{"formula": "PbHfO3", "sg": "Amm2, #38", "xc": "r2SCAN", "theoretical band gap [eV]": 3.12, "expt.": "PbHfO3 (perovskite, Pbam): band gap = 3.4 eV (optical measurement)"}
{"formula": "SnSi2Ge3", "sg": "Cc, #9", "xc": "r2SCAN", "direction-averaged hole mass mh (harmonic mean) [m0]": 0.118}